How well do first-principles methods describe FeCr2S4 (Fd-3m)?

Formation energy: calculated: DFT (PBEsol) -0.621 eV/atom | experiment: -488.4 kJ/mol, or -0.7231 eV/atom (formation enthalpy, powder, 298.15 K, solid-state galvanic cell EMF); -566.8 kJ/mol, or -0.8392 eV/atom (formation enthalpy, daubreelite, 298.15 K); -488 kJ/mol, or -0.723 eV per atom (formation enthalpy, at 298 K, by galvanic cell measurements)
Lattice constant a: calculated: DFT (PBEsol) 9.696 Å | experiment: 9.966 Å (daubreeite, spinel type, 298 K, X-ray diffraction); 9.995 Å (diffraction); 9.998 Å (295 K, high-resolution synchrotron powder diffraction); 9.97 Å (spinel)
Volume: calculated: DFT (PBEsol) 16.28 Å³/atom; PET-OMat-S (machine-learned potential) 17.73 Å³/atom; SevenNet-0 (machine-learned potential) 16.88 Å³/atom | experiment: 17.83 Å³/atom (diffraction)
Density: calculated: DFT (PBEsol) 4.198 g/cm³ | experiment: 3.83 g/cm³ (spinel, experimental density); 3.866 g/cm³ (daubréelite, X-ray density); 3.81 g/cm³ (daubreelite, spinel)
Net moment: calculated: HSE06 hybrid DFT 0.286 μB/atom; r2SCAN meta-GGA 0.286 μB/atom; DFT (PBEsol) 0.29 μB/atom; DFT-LDA 0.289 μB/atom | experiment: 0.214 μB (saturation moment per atom, spinel); 0.269 μB/atom (at 4.2 K, by magnetometry, on a single crystal); 0.2686 μB (saturation moment per atom, normal spinel, single crystal, 4.2 K, SQUID magnetometry); 0.227 μB (saturation moment per atom, spinel)